Calculated properties

TaNbCN in P-1 / DFT-r2SCAN / unit cell dimension a 3.149 Å / b-axis lattice constant 5.450 Å / c-axis lattice parameter 5.467 Å / ρ 11.26 g/cm^3 / mean nearest-neighbour (NN) spacing 2.189 Å
Ag2Te2O7 in Imma, -1.5% biaxial strain in the (001) plane / DFT-r2SCAN / unit cell dimension a 7.182 Å / b-axis lattice constant 10.06 Å / c-axis lattice parameter 7.723 Å / ρ 6.937 g/cm^3 / mean nearest-neighbour (NN) spacing 1.990 Å / shortest center-to-vertex distance in the Ag coordination polyhedron 2.392 Å [measured: Ag2Te2O7 (Imma): a = 7.266, b = 10.143, c = 7.602 Å (on the paper's own axes)]
Mg2NiGaO6 in R3, -0.5% isotropic strain within the (0001) plane / DFT-r2SCAN / unit cell dimension a 4.994 Å / c-axis lattice parameter 13.19 Å / ρ 4.775 g/cm^3 / mean nearest-neighbour (NN) spacing 1.903 Å / shortest center-to-vertex distance in the O coordination polyhedron 1.858 Å / longest center-to-vertex distance in the O coordination polyhedron 2.109 Å
HfIr5Al4 in P4/mmm / DFT-r2SCAN / unit cell dimension a 2.974 Å / c-axis lattice parameter 16.00 Å / ρ 14.63 g/cm^3 / mean nearest-neighbour (NN) spacing 2.608 Å / shortest center-to-vertex distance in the Hf coordination polyhedron 2.847 Å / longest center-to-vertex distance in the Hf coordination polyhedron 2.974 Å